Computed values

compound, symmetry, system, method, remark, result, lab value
Ga2PAs, P3m1, -, DFT-PBEsol, -, atomic volume 21.8 Å3/atom, -
perovskite CaPdH3, Pm-3m, -, DFT-PBE, -, atomic volume 10.3 Å3/atom, -
α-Ga4GeO8, C2/m, "under biaxial strain of +2% in the (010) plane, other dimensions fixed", PBE+D3, -, theoretical minimum direct energy gap 1.893 eV, -
wurtzite GaN, P63mc, -, DFT-PBE, -, GH 101.4 GPa; Hill Young's modulus EH 253.3 GPa; elastic modulus C11 311.5 GPa; elastic modulus C12 109.5 GPa; elastic modulus C13 78.10 GPa, "shear modulus 123 GPa (isotropic average of measured elastic constants), Young's modulus 287 GPa (wurtzite), C11 390 GPa (single crystal, 300 K), C12 145 GPa (298 K), C13 106 GPa (wurtzite, single crystal, bulk)"
In4ClI3, P3m1, -, MACE-MPA-0+D3(BJ) (machine-learned potential), -, GH 4.59 GPa; Hill Young's modulus EH 10.79 GPa; elastic modulus C11 9.50 GPa; elastic modulus C12 4.07 GPa; elastic modulus C13 2.02 GPa; elastic modulus C33 15.13 GPa, -
gallium indium phosphide GaIn2P3, I-4m2, -, DFT-PBE, -, atomic volume 24.5 Å3/atom, -
PbZnSSe, P3m1, +1.5% [0001] uniaxial strain, rev-vdW-DF2, -, atomic volume 24.8 Å3/atom, -
tungsten cobalt silicide WCoSi4, P4/mmm, -, SevenNet-l3i5 (machine-learned potential), -, compression modulus 189 GPa, -
ordered CdS0.25Se0.25Te0.5, Pm, -0.5% [010] uniaxial strain, PBE+D3(BJ), doubtful: the gap is so narrow that the bands may be crossed or inverted, theoretical E_gap 0.09 eV, -
strontium zinc phosphide SrZn2P2, P-3m1, "+3% shear, axes [11-20] and [0001]", DFT-PBEsol, -, mh* (harmonic average over directions) 0.217 m₀; energy relative to the unstrained structure 1.980 meV atom⁻¹; shear stress τ 1.077 GPa, -
ordered PbZr0.5Ti0.5O3, Pmm2, (010) in-plane biaxial strain of -2.4%, DFT (LDA), -, theoretical minimum direct energy gap 2.216 eV, -
W-Mo-Co compound W3Mo3Co7, R3m, "+3% [0001] uniaxial strain, lateral dimensions fixed", PET-OMat-S (machine-learned potential), -, energy relative to the unstrained structure 14.79 meV atom⁻¹; applied uniaxial stress (σ > 0 for tension) 11.90 GPa, -
barium, I4/mmm, -, DFT-PBEsol, -, compression modulus 9 GPa, Ba (Im-3m): bulk modulus 10.3 GPa (300 K)
ordered MoSi0.5Ge1.5, Pm, 10 GPa, DFT-PBE, -, atomic volume 14.8 Å3/atom, -
ordered CdSe0.75Te0.25, P3m1, "+3% [0001] uniaxial strain, lateral dimensions fixed", bond-order (force field), -, energy relative to the unstrained structure 6.336 meV atom⁻¹; applied uniaxial stress (σ > 0 for tension) 2.301 GPa, -
titanium iron nickel silicide Ti2Fe12Ni9Si6, Fm-3m, -, DFT-PBE, -, lattice constant a 11.19 angstrom, -